DFT results

Q: What does LDA give for the (001) face of jervisite (ScNaSi2O6) (film 7.7 angstroms in thickness)?
A: The valence band maximum below the vacuum level is 5.8 eV.

Q: What does MACE-MPA-0+D3(BJ) (machine-learned potential) give for Hf_In (next to 1 As and 3 P) in Ga4In2P5As (P1) (substituted fraction x = 1/4)?
A: The substitution energy E_sub is -0.2 eV.

Task: estimate the PBEsol result for a SnGe4Si(11-20) slab (P3m1) (H-terminated 8.2 Å slab).
Answer: centre-to-centre vertical distance between the film's highest and lowest atoms other than hydrogen 6.457 Å and minimum interatomic distance excluding H atoms 2.391 Å

Q: What does PBE give for a neutral V vacancy in VMoN2 (P63/mmc) (32-atom cell)?
A: The average nearest-neighbor outward relaxation at the defect site is 0.074 Å and the largest host-atom relaxation distance is 0.147 Å.

Task: estimate the PBEsol result for the (11-20) surface of SrMgCuSb2 (P3m1) (8.9 Å film).
Answer: work function 3.5 eV

Task: estimate the PBE+D3(BJ)+U result for half-Heusler LiZnAs (F-43m).
Answer: cell volume per atom 16 Å^3/atom

Task: estimate the MACE-MPA-0 (machine-learned potential) result for NbAs (niobium monoarsenide) (I41md).
Answer: cell volume per atom 17 Å^3/atom
Experiment gives it a volume of 17.39 Å³/atom (diffraction).

Task: estimate the MACE-MPA-0 (machine-learned potential) result for Al substituting for Mg in MgCuSn (F-43m) (1 in 8).
Answer: substitution energy E_sub 0.4 eV

Task: estimate the PBEsol result for P substituting for O (next to 2 Zr) in Ba2HfZrO6 (P4/mmm) (1 in 18).
Answer: net μ_spin per cell 1 μ_B and largest local magnetic moment (spin contribution) 0.251 μ_B

Q: What does PBE give for Si6GeC3Sn2 (P1) (remark: doubtful: it includes the strain energy of another functional's geometry)?
A: The E_f is 0.4 eV atom⁻¹.

Task: estimate the r²SCAN result for a wurtzite cadmium monosulfide(11-20) slab (P63mc) (film 8.4 angstroms in thickness).
Answer: electron affinity χ 4.1 eV
Measurements on CdS (P63mc) find an electron affinity of 4.5 eV.

Q: What does PBE give for a neutral Cl vacancy in AlCl3 (R-3c) (32-atom cell, Cl-rich)?
A: The formation energy E_f is 3.5 eV.